Simulation summary

With r2SCAN, we obtain for Ag1 Li1 O8 Pr4 (Cmmm) (remark: 4f levels left out) a calculated least direct gap of 1.32 eV.

Calculations on boron thiophosphate (BPS4) (P2_1) with HSE06 yield a calculated least direct gap of 3.58 eV. Measurements on BPS4 (alloy, Ibam) find a band gap of 3.3 eV (UV-vis-NIR spectroscopy).

With HSEsol, we obtain for AgAl23Sn12Te12 (P1) a calculated least direct gap of 1.01 eV, a calculated band gap with spin-orbit coupling of 0.85 eV and an energy above competing phases of 117 meV/atom.

With HSE06, we obtain for delafossite copper gallium oxide a calculated least direct gap of 3.88 eV. When CuGaO2 (Pna21) is measured, the band gap is 1.47 eV (powder, diffuse reflectance absorption edge).

With HSE06+D3, we obtain for ordered HgIn0.5GaAl0.5S4 (P2) a calculated least direct gap of 2.80 eV, a calculated band gap with spin-orbit coupling of 2.78 eV, a density of 4.99 g/cm³ and an energy above competing phases of 27 meV/atom.

Calculations on O7 S3 Si2 Y4 (I4_1/amd) with HSE06 yield a calculated least direct gap of 3.53 eV and a calculated band gap with spin-orbit coupling of 3.53 eV. Experiment gives it a band gap of 3.6 eV (approximate).

Calculations on In3 S2 Se1 (Cmcm) with HSE06 yield a calculated least direct gap of 1.54 eV and a calculated band gap with spin-orbit coupling of 1.53 eV.

With HSE06, we obtain for ordered Ge0.125Si0.875 (P6_3mc) a calculated least direct gap of 0.77 eV and a calculated band gap with spin-orbit coupling of 0.74 eV.